First-principles data

[the study of doping limits (r2SCAN+rVV10, against HSE06's band edges)] Lu₂MgSe₄ [Fd3̄m, #227]: E_C − E_F at the n-type doping limit = -0.57 eV, lowest Fermi level attainable by p-type doping, referenced to the VBM = 0.06 eV, minimum of the electron and hole doping limits = -0.57 eV
[r2SCAN] BaPbSi₂O₆ [P2₁, #4]: ε_∞ (r2SCAN) = 3.15
[r2SCAN] Ba₂AgScO₄ [P4/mmm, #123]: hydrogenic donor binding energy = 133.3 meV, hydrogenic donor radius = 3.4 Å, static permittivity ε_s in the screened Coulomb potential of a point charge = 18.1
[the study of adsorption in HSE06+D4 (starting from r2SCAN+rVV10's structures)] ZnInAsSe(112̄0) slab [R3m, #160]: energy change on hydrogen adsorption using the HSE06 hybrid functional with Grimme's D4 dispersion = 0.48 eV
[r2SCAN+rVV10] Ca₃SnSe₄ [P4/mmm, #123]: heat of formation = -1.85 eV/atom
[r2SCAN] CdZn₃S₄ [P4̄3m, #215], V_S (q = 0): change in total cell magnetization due to one vacancy = 0.00 Bohr magnetons
[r2SCAN] Ti₂Nb₃Mo₄(110) slab [I4/mmm, #139]: workfunction = 4.60 eV
[r2SCAN] MgCu2-type ZrZn₂: K_0 = 113 GPa
[r2SCAN] Ag₁₆Cu₈RuO₄(PO₄)₇(101̄) slab [P1, #1] (remark: perhaps lowered by a distortion): surface energy σ = 0.52 J m-2
[r2SCAN] NiTeO₄(100) slab [P2₁/c, #14], on: cation: energy of adsorption of H₂O at a metal or metalloid ion site = -1.59 eV, energy of adsorption of NH₃ at a metal or metalloid ion site = -1.76 eV, cation-site adsorption energy of H₂O relative to that of NH₃ = 0.17 eV
[r2SCAN] ScHf₅Si₄ [P4/m, #83]: elastic shear modulus = 101 GPa, Young's modulus E = 244 GPa
[HSE06] Si19Te8 [R3c]: calculated lowest direct bandgap = 1.44 eV, calculated band gap with SOC = 1.31 eV
[r2SCAN] Pd₃Ge₄ [R3̄m, #166]: volume per atom = 17.4 Å³ per atom
[r2SCAN] Lu₁₆Bi₁₅IrO₄₈ [R3, #146]: total magnetic moment per atom = 0.00 Bohr magnetons per atom
[HSE06] Bi₈In₃Nb₄PO₂₈ [P2/m, #10]: heat of formation = -1.70 eV/atom
[r2SCAN, with faces that a learned potential relaxed and DFT didn't] Ca₂BiO₂(AsO₄) [Cmc2₁, #36]: formation energy of a 5 nm nanoparticle from MLIP-relaxed slabs (no DFT relaxation) = -2.203 eV/atom
[HSE06] BaIn₄Te₇ [Pmn2₁, #31]: calculated E_g = 1.57 eV
[HSE06] K2Mo3O10 [C2/c]: total magnetic moment per atom = 0.00 Bohr magnetons per atom
[r2SCAN] Hf₄GeC₂ [Cmcm, #63]: volumetric mass density = 12.31 g/cm3, energy above the convex hull of competing phases = 43 meV atom⁻¹, cohesive energy = 7.26 eV/atom, density of states at the Fermi energy = 0.33 per eV per atom
[r2SCANh] PtCd₇Si₈As₄P₁₂ [P1, #1]: calculated E_g = 0.63 eV
[r2SCAN+rVV10] Nd₅CuTe₄ [I4/m, #87]: heat of formation = -1.38 eV/atom
[r2SCAN] SrAu₂O₄ [I4₁/a, #88]: volumetric mass density = 9.21 g/cm3, energy above the convex hull of competing phases = -219 meV atom⁻¹, cohesive energy = 4.07 eV/atom
[r2SCAN] HoZrPt₆ [P4/mmm, #123]: elastic shear modulus = 93 GPa, Young's modulus E = 243 GPa
[r2SCAN+rVV10] La₂Pd₂In [P4/mbm, #127]: K_0 = 79 GPa; vs experiment: bulk modulus = 48 GPa (linear compressibilities under hydrostatic pressure)
[r2SCAN] barium disilicide(112̄0) slab [P6/mmm, #191]: workfunction = 2.93 eV
[HSE06] SrGeO₂(OH)₂ [Cc, #9]: calculated E_g = 5.79 eV
[G0W0 with spin-orbit coupling] GaAl₇N₈ [Cm, #8]: calculated E_g = 5.91 eV
[r2SCAN] FeGe₅₃ [F4̄3m, #216]: maximum on-site magnetic moment = 3.08 Bohr magnetons, saturation magnetisation μ_0M_s = 0.00 T, magnitude of the spin polarization at the Fermi level = 0.00 %, FM stabilisation energy against the most favourable competing order = -15 meV per magnetic atom
[r2SCAN] FeB-type thorium monosilicide: volumetric mass density = 8.86 g/cm3, energy above the convex hull of competing phases = -31 meV atom⁻¹, cohesive energy = 6.02 eV/atom, density of states at the Fermi energy = 0.54 per eV per atom; vs experiment: density = 9.08 g/cm³ (FeB type, x-ray)
[HSE06] InAl2P3 [Cc]: calculated lowest direct bandgap = 2.51 eV, calculated band gap with SOC = 2.29 eV, volumetric mass density = 3.29 g/cm3, energy above the convex hull of competing phases = 5 meV atom⁻¹
[r2SCAN+rVV10] Hg3Te2S [Cc]: K_0 = 48 GPa
[r2SCAN] K₂Ag₂GeS₄ [Fddd, #70]: K_0 = 25 GPa